Computed values

* orthorhombic Ti<sub>3</sub>WN<sub>2</sub> (space group Imma): HSE theoretical band gap E<sub>g</sub> 0.00 eV
* trigonal Sn<sub>2</sub>Sc<sub>2</sub>Te<sub>5</sub> (space group P-3m1): HSE theoretical band gap E<sub>g</sub> 0.41 eV
* Ag2SrSnCl6 (space group R3): GGA-PBEsol theoretical band gap E<sub>g</sub> 2.68 eV
* Sc6Au4AlIn (space group I4/mmm): HSE theoretical band gap E<sub>g</sub> 0.00 eV
* orthorhombic TaW<sub>2</sub>Si<sub>6</sub> (space group C222): LDA theoretical band gap E<sub>g</sub> 0.00 eV
* La2RhNiB2N2 (space group P-4m2): MS0 theoretical band gap E<sub>g</sub> 0.00 eV
* Al3Ni2 (space group Immm), +2% biaxial strain in the (100) plane, other dimensions held: LDA theoretical band gap E<sub>g</sub> 0.00 eV
* rhombohedral VFeO<sub>3</sub> (space group R3): rVV10 theoretical band gap E<sub>g</sub> 0.00 eV
* trigonal Ba<sub>3</sub>STe<sub>2</sub> (space group P-3m1): r²SCAN theoretical band gap E<sub>g</sub> 1.95 eV
* hexagonal Nb<sub>4</sub>GaC<sub>2</sub>P (space group P-6m2): TM theoretical band gap E<sub>g</sub> 0.00 eV
* trigonal CoAuIn<sub>3</sub> (space group P3m1): PBEsol+DMFT theoretical band gap E<sub>g</sub> 0.00 eV
* MgSnO3 (space group C2/m): GGA-PBEsol theoretical band gap E<sub>g</sub> 2.09 eV; vs experimental value: MgSnO3 (phase not stated): optical gap = 3.38 eV (film, direct allowed, spray-deposited from 1:1 Mg:Sn solution, annealed at 500 C, Tauc plot)
* tetragonal MgMnP (space group P4/nmm): GGA-PBEsol theoretical band gap E<sub>g</sub> 0.00 eV
* monoclinic BaSr<sub>5</sub>Se<sub>3</sub>Te<sub>3</sub> (space group Cm): DSH theoretical band gap E<sub>g</sub> 3.08 eV
* rhombohedral Ga<sub>2</sub>PbBr<sub>6</sub> (space group R3), ε<sub>biax</sub> = -4.5% in the (0001) plane: HSE06+D3 theoretical band gap E<sub>g</sub> 3.69 eV
* rutile-type RuO<sub>2</sub>, ε<sub>biax</sub> = -2.25% in the (001) plane: mBEEF theoretical band gap E<sub>g</sub> 0.00 eV; vs experimental value: unstrained RuO2 (P42/mnm): band gap = 0 eV (a metal, no gap)
* orthorhombic BaTiMnSb<sub>2</sub>O (space group Pmmm): HSE (remark: doubtful) theoretical band gap E<sub>g</sub> 0.00 eV
* orthorhombic CuPtAl<sub>2</sub> (space group Cmmm): N12 theoretical band gap E<sub>g</sub> 0.00 eV
* tetragonal BeCdGe<sub>2</sub>P<sub>4</sub> (space group I-4): HSE theoretical band gap E<sub>g</sub> 1.75 eV
* tetragonal Mo<sub>3</sub>GeSi<sub>2</sub> (space group P4/mmm): HSE theoretical band gap E<sub>g</sub> 0.00 eV
* smithsonite (ZnCO3) (space group R-3c), -2% biaxial strain in the (11-20) plane: HSE theoretical band gap E<sub>g</sub> 5.81 eV
* CaO: PBEsol+D3(BJ) theoretical band gap E<sub>g</sub> 3.59 eV; vs experimental value: band gap = 6.9 eV (direct, from optical data)
* cubic AlSb (space group Pa-3): HSE theoretical band gap E<sub>g</sub> 0.49 eV; vs experimental value: AlSb (zincblende, F-43m): band gap = 1.62 eV
* cubic CaGaH<sub>5</sub> (space group F-43m): WC theoretical band gap E<sub>g</sub> 2.49 eV
* scheelite LuNbO4 (space group I41/a), +1% biaxial strain in the (001) plane: HSE12s theoretical band gap E<sub>g</sub> 5.57 eV
* Ca2LaSe3 (space group Immm): HSE theoretical band gap E<sub>g</sub> 0.00 eV
* trigonal Sr<sub>2</sub>PbS<sub>3</sub> (space group P-3m1): r2SCAN+SOC theoretical band gap E<sub>g</sub> 2.03 eV
* tetragonal RuCuAl (space group P4/nmm), at the lattice parameters of FeCuAl: LDA (VWN) theoretical band gap E<sub>g</sub> 0.00 eV
* triclinic As<sub>4</sub>O<sub>2</sub>SeS<sub>3</sub> (space group P1): HSE06+D3(BJ) theoretical band gap E<sub>g</sub> 1.57 eV
* rhombohedral BaTiO<sub>3</sub>: GGA-PBEsol theoretical band gap E<sub>g</sub> 2.32 eV; vs experimental value: BaTiO3 (perovskite, P4mm): band gap = 3.3 eV (approximate)
* orthorhombic Bi<sub>2</sub>SiO<sub>5</sub> (space group Cmc2<sub>1</sub>): HSE theoretical band gap E<sub>g</sub> 4.02 eV
* monoclinic AlIn<sub>3</sub>Ge<sub>2</sub>S<sub>2</sub> (space group C2), at the lattice parameters of AlIn<sub>3</sub>Si<sub>2</sub>S<sub>2</sub>: GW (G0W0@HSE06) theoretical band gap E<sub>g</sub> 1.39 eV